Crystal & Space group & Case & experiment & Functional & Result \\
\hline
Cu8Ge & I4/mmm & - & - & r2SCAN & lattice constant a 7.615 Å; lattice constant c 3.684 Å; density 9.033 g/cm³; mean distance to the nearest neighbour 2.520 Å \\
Nb5Si3 & I4/mcm & at 12 GPa & Nb5Si3 (α, tetragonal, I4/mcm) at ambient pressure: density = 7.09 g/cm³ (X-ray); Nb5Si3 (β, W5Si3 type, I4/mcm) at ambient pressure: a = 10.026, c = 5.071 Å & r2SCAN & lattice constant a 6.476 Å; lattice constant c 11.66 Å; density 7.455 g/cm³; mean distance to the nearest neighbour 2.524 Å; shortest distance from Nb to its first shell of neighbours 2.545 Å; longest distance from Nb to its first shell of neighbours 3.184 Å \\
AuAsSe & P2_1/m & at 4.5 GPa & - & r2SCAN & lattice constant a 3.901 Å; lattice constant b 3.715 Å; lattice constant c 8.106 Å; density 9.926 g/cm³; mean distance to the nearest neighbour 2.552 Å; change in volume -6.144 % \\
C4H12Si & Pnma & at 2 GPa & C4H12Si (Pnma): a = 13.131, b = 8.198, c = 6.329 Å (single crystal, 100 K, single-crystal X-ray diffraction, on the paper's own axes) & HSE06+D3 & lattice constant a 12.23 Å; lattice constant b 7.460 Å; lattice constant c 5.901 Å; density 1.089 g/cm³; mean distance to the nearest neighbour 1.135 Å; shortest distance from C to its first shell of neighbours 1.088 Å \\